Calculations on Cu4Hg2SiGeS8 (Pm) with PET-OMAD-S (machine-learned potential) yield a volume of 19.1 Å³ per atom.

Calculations on cubic CsK2Sb (biaxial ε_∥ = -1%, (001) plane) with BEEF-vdW yield a computed band gap of 0.86 eV. As measured, CsK2Sb (cubic, Fm-3m) has a band gap of 1.0 eV (p-type photocathode).

Calculations on rhombohedral Sb (R-3m) (-1% biaxial strain in the (11-20) plane) with hybrid DFT (HSE06) yield a volume of 30.7 Å³ per atom. Measurements on unstrained Sb (R-3m) find a volume of 30.20 Å³/atom (diffraction).

Calculations on IrRhZnAl (F-43m) (biaxial ε_∥ = -0.8%, (110) plane) with SevenNet-l3i5 (machine-learned potential) yield a lowest optical phonon at the zone centre (negative if imaginary) of 151.9 cm⁻¹.

Calculations on Sr2Y2O5 (C2/m) with hybrid DFT (HSE06) yield a mean distance from the Y site to its 5 nearest neighbours of 2.274 Å.

With DFT (PBEsol), we obtain for Na4AuI2Cl (P2/m) a mean electron mass of 0.36 electron masses.

Calculations on LaCoSi (P4/nmm) (constrained to the YCoSi lattice) with r2SCAN+SOC yield a density of states within about 0.2 eV of the Fermi level of 0.587 states/eV per atom.

Calculations on KRbIn2As2O (Cm) (+0.75% shear strain between [010] and [100]) with SOGGA yield an energy relative to the unstrained cell of 0.088 meV/atom and a shear stress of 0.146 GPa.

With DFT (LDA), we obtain for BaTiP2O8 (P-3m1) an energy of formation of -3.01 eV per atom.

Calculations on Pd2AgAl (P4/mmm) with HSE03 yield a density of states within about 0.2 eV of the Fermi level of 0.254 states/eV per atom and a mean Fermi velocity of 10.21 10⁵ m/s.

Calculations on NaYRuH6 (F-43m) with MACE-MPA-0 (machine-learned potential) yield a longitudinal speed of sound in a polycrystal of 5.959 km/s, a transverse speed of sound in a polycrystal of 3.486 km/s and an elastic Debye temperature of 541.6 K.

Calculations on CaInAlCl4F2 (C2) with DFT (PBEsol) yield a volume of 24.1 Å³ per atom.